{"compound": "fluorite-type radium fluoride", "method": "r2SCAN meta-GGA", "ΔHf [eV per atom]": -4.07}
{"compound": "O6Sc3V", "space_group": "No. 148", "method": "r2SCAN+DMFT at 600 K, paramagnetic", "maximum root-mean-square z component of the instantaneous local moment in DMFT [μB]": 2.14, "largest PM-state long-lived site magnetic moment along one axis calculated with DMFT [μB]": 1.93, "paramagnetic DFT+DMFT gap [eV]": 1.4}
{"compound": "wurtz-stannite Cu2MgSe4Si", "method": "HSE06 hybrid DFT", "atomic volume [Å³ per atom]": 22.3, "experiment": "volume = 21.98 Å³/atom (293 K, diffraction)"}
{"compound": "Sc5Ni2Bi", "space_group": "I4/mcm", "method": "the RPA on a reaction (on r2SCAN's orbitals)", "exothermicity of H2 uptake (RPA) [eV per molecule]": 2.12}
{"compound": "BeH5Na3", "space_group": "No. 140", "method": "diffusion Monte Carlo on cohesion (with LDA's fixed nodes)", "E_coh (DMC) [eV per atom]": 2.36}
{"compound": "InPSeZn", "space_group": "No. 160", "method": "r2SCAN+rVV10", "calculated bandgap [eV]": 1.30}
{"compound": "F8SrY2(0 0 1) surface", "space_group": "No. 12", "method": "r2SCAN meta-GGA", "surface energy σ [J/m²]": 0.59}
{"compound": "boron diselenide", "space_group": "No. 14", "method": "r2SCAN+rVV10", "chain binding energy [meV/Å]": 125}